DFT results

crystal & symmetry & case & functional & remark & result & experiment \\
\hline
TaMoW$_4$ & C2/m, no. 12 & - & PET-MAD-S 1.6 (machine-learned potential) & - & lowest optical phonon at the zone centre (negative if imaginary) 120.3 cm⁻¹ & - \\
SbTeSe4 & C2/c & -0.75% biaxial strain in the (001) plane & rev-vdW-DF2 & - & density of states within about 0.4 eV of the Fermi level 0.365 states/eV per atom; energy relative to the unstrained cell 0.801 meV/atom; mean in-plane stress, positive in tension -0.612 GPa & - \\
YNiIn & C2/m, no. 12 & - & DFT (LDA) & - & calculated band gap 0.00 eV & - \\
PtAgIr6 & P4/mmm & - & DFT (r2SCAN) & - & volume 14.6 Å³/atom & - \\
ZrRhGa & Pnma, no. 62 & - & HISS & - & volume 16.8 Å³/atom & - \\
TaMo$_3$SSe$_7$ & Pm, no. 6 & - & r2SCAN-L & doubtful: it includes the strain energy of another functional's geometry & energy of formation -0.77 eV/atom & - \\
Fe$_3$Co$_2$Ni$_7$ & C2, no. 5 & +2% biaxial (001) strain at constant perpendicular cell length & DFT (PBEsol) & - & calculated band gap 0.00 eV & - \\
Fe$_2$TlTe$_3$ & Cmcm, no. 63 & - & DFT (PBEsol) & - & volume 25.1 Å³/atom & - \\
La$_3$ScBiSb$_3$ & Amm2, no. 38 & - & DFT (PBEsol) & - & volume 31.7 Å³/atom & - \\
Ba$_2$SrCu$_3$As$_3$ & R32, no. 155 & R32 ordered phase, 42% dissimilar pairs & TM & - & density of states within about 0.4 eV of the Fermi level 0.293 states/eV per atom & - \\
CO$_2$ & Cmce, no. 64 & - & DD-r2SCANH & - & calculated smallest direct gap 12.49 eV & - \\
Y$_3$Ga$_5$O$_{12}$ & Ia$\bar{3}$d, no. 230 & - & SevenNet-0 (machine-learned potential) & - & lowest optical phonon at the zone centre (negative if imaginary) 95.01 cm⁻¹ & - \\
Hf$_2$FeMg & P4/mmm, no. 123 & - & PET-OMat-S (machine-learned potential) & without LO-TO splitting & top optical phonon 207 cm-1 & - \\
Ca2MnS3 & C2/m & at 2 GPa & DFT (PBEsol) & - & lattice constant a 6.649 Å; lattice constant b 3.821 Å; lattice constant c 9.267 Å; density 3.262 g/cm³; mean distance to the nearest neighbour 2.664 Å; shortest distance from Ca to its first shell of neighbours 2.756 Å & - \\
Pd6AlSb & Cmmm & - & PET-OMAD-S (machine-learned potential) & - & energy of formation -0.55 eV/atom & - \\
ordered Ta$_{0.25}$Nb$_{0.75}$B & Pm$\bar{3}$m, no. 221 & +1.6% uniaxial strain parallel to [110] & r2SCAN+D3(BJ) & - & volume 12.1 Å³/atom & - \\
eta-Mn$_3$N$_2$ & I4/mmm, no. 139 & magnetic ordering: ferromagnetic & OFR2 & - & density of states within about 0.4 eV of the Fermi level 0.624 states/eV per atom; spin polarisation near the Fermi level 0.18 %; largest spin moment on one atom 3.174 μB & Mn3N2 (I4/mmm): ordered moment = 3.4 μB (for Mn, 11 K, neutron powder diffraction) \\
Ge$_2$SiC & R$\bar{3}$m, no. 166 & under an applied pressure of 2 GPa & r2SCAN+rVV10 & - & change in volume -2.065 % & - \\
ScTaCoSi$_2$ & C2/m, no. 12 & - & DFT (r2SCAN) & - & density of states within about 0.2 eV of the Fermi level 0.600 states/eV per atom & - \\
Sr$_3$Au$_2$Sn$_3$Pb & P1, no. 1 & Cm ordered phase, 67% dissimilar pairs & HSEsol & - & density of states within about 0.4 eV of the Fermi level 0.315 states/eV per atom & - \\
As$_2$S$_2$Se & Pnnm, no. 58 & - & DFT (r2SCAN) & - & energy of formation -0.01 eV/atom & - \\
ordered Fe$_3$Ga$_{0.5}$Al$_{0.5}$ & P4/mmm, no. 123 & - & hybrid DFT (HSE06) & doubtful: it relaxed to a cell whose proportions differ from the given one's by over 8% & net moment 2.12 μB/atom & - \\
Ag$_6$Cu$_2$Zn & Fmmm, no. 69 & - & DFT (r2SCAN) & - & density of states within about 0.2 eV of the Fermi level 0.271 states/eV per atom & - \\
CaH$_2$ & Fm$\bar{3}$m, no. 225 & +1% biaxial (001) strain at constant perpendicular cell length & BLYP+D3 & - & energy relative to the unstrained cell 0.803 meV/atom; mean in-plane stress, positive in tension 0.970 GPa & - \\